Calculations on TiNb₃B₄ [#8] with MS-PBEl yield a cell volume per atom of 11.2 Å³ per atom.

With DFT (r2SCAN), we obtain for Bi₂S₂Te [#139] a cell volume per atom of 27.9 Å³ per atom.

Calculations on La4Sc [R-3m] (at 0.5 GPa) with HSE03 yield a cell volume per atom of 34.9 Å³ per atom.

With r2SCAN+D3(BJ), we obtain for Zr₂Al [#38] a cell volume per atom of 20.8 Å³ per atom.

Calculations on Ca₂HfZrSbP₃ [#6] with DFT (r2SCAN) yield a cell volume per atom of 22.8 Å³ per atom.

With N12, we obtain for Au₃Sn₂Pb [#155] a cell volume per atom of 23.8 Å³ per atom.

With HISS, we obtain for W₅Ag [#65] a cell volume per atom of 16.0 Å³ per atom.

With SevenNet-l3i5 (machine-learned potential), we obtain for GaAlB₂N₄ [#8] (-1.6% biaxial strain in the (100) plane) a cell volume per atom of 8.2 Å³ per atom.

Calculations on TiRh₄ [#139] with MACE-MPA-0 (machine-learned potential) yield a cell volume per atom of 14.4 Å³ per atom.

Calculations on Ta2Al3In [Fmmm] with DFT (r2SCAN) yield a cell volume per atom of 22.1 Å³ per atom.

With r2SCAN+D3(BJ)+SOC, we obtain for Ba4BiAsO8 [Cmmm] a cell volume per atom of 16.6 Å³ per atom.

With MACE-MPA-0 (machine-learned potential), we obtain for PdNiSi₂ [#26] a cell volume per atom of 13.4 Å³ per atom.

With PET-OMat-S (machine-learned potential), we obtain for CrIr3 [Pm-3m] a cell volume per atom of 13.9 Å³ per atom.

With DFT-PBEsol, we obtain for WIr [#123] a cell volume per atom of 14.7 Å³ per atom. When WIr (Pmma) is measured, the volume is 14.78 Å³/atom (diffraction).

Calculations on Li2BaSe2 [I4/mmm] with hybrid DFT (HSE06) yield a cell volume per atom of 22.9 Å³ per atom.

Calculations on chalcopyrite-type CuPN₂ (+1.6% uniaxial strain along [001]) with TM yield a cell volume per atom of 9.6 Å³ per atom.

Calculations on In₄PAsSb₂ [#25] (+1% biaxial strain in the (001) plane) with PET-OMat-S+D3(BJ) (machine-learned potential) yield a cell volume per atom of 31.1 Å³ per atom.

Calculations on YScGa₂ [#38] with MS-B86bl yield a cell volume per atom of 22.2 Å³ per atom.

With PET-OMAD-S (machine-learned potential), we obtain for CaMgAgAuCd [#20] a cell volume per atom of 22.2 Å³ per atom.

Calculations on CsNbCl₆ [#148] (at 6 GPa) with hybrid DFT (HSE06) yield a cell volume per atom of 23.9 Å³ per atom.

With HISS, we obtain for Cu2CdSiSeTe3 [Cm] (-2% uniaxial strain along [100]) a cell volume per atom of 26.3 Å³ per atom.

Calculations on beta-cristobalite SiO₂ [#122] (+1.6% biaxial strain in the (001) plane) with BEEF-vdW yield a cell volume per atom of 15.5 Å³ per atom. In the lab, unstrained SiO2 (P3221) shows a volume of 12.58 Å³/atom (298 K, diffraction).

Calculations on BaCuSi [#187] with SG4 yield a cell volume per atom of 24.1 Å³ per atom.

Calculations on Ba₂SrTiSn₂O₉ [#164] with AM05 yield a cell volume per atom of 13.3 Å³ per atom.

With hybrid DFT (HSE06), we obtain for Cu₃Sn [#194] (+1% biaxial strain in the (0001) plane) a cell volume per atom of 14.6 Å³ per atom. Measurements on unstrained Cu3Sn (Cmcm) find a volume of 14.29 Å³/atom (293 K, diffraction).

With PET-MAD-S 1.6 (machine-learned potential), we obtain for HfZrCdAg [#99] (remark: doubtful: it relaxed to a cell whose proportions differ from the given one's by over 8%) a cell volume per atom of 20.6 Å³ per atom.

With Stillinger-Weber (force field), we obtain for Cd₃HgS₄ [#215] a cell volume per atom of 24.9 Å³ per atom.

Calculations on Ga4AsSb3 [I-42m] with r2SCAN-L yield a cell volume per atom of 27.2 Å³ per atom.

With HISS, we obtain for L12 Pt₃Sn a cell volume per atom of 16.0 Å³ per atom. In experiments on Pt3Sn (Pm-3m), the volume is 16.00 Å³/atom (diffraction).

With DFT (LDA), we obtain for ZrAuAl [F-43m] a cell volume per atom of 19.9 Å³ per atom.

With r2SCAN+SOC, we obtain for 9R-BaRuO₃ [#166] (+0.8% uniaxial strain along [0001]) a cell volume per atom of 13.8 Å³ per atom. Measurements on unstrained BaRuO3 (R-3m) find a volume of 13.78 Å³/atom (diffraction).

Calculations on Zr₄CN₃ [#139] with hybrid DFT (HSE06) yield a cell volume per atom of 12.1 Å³ per atom.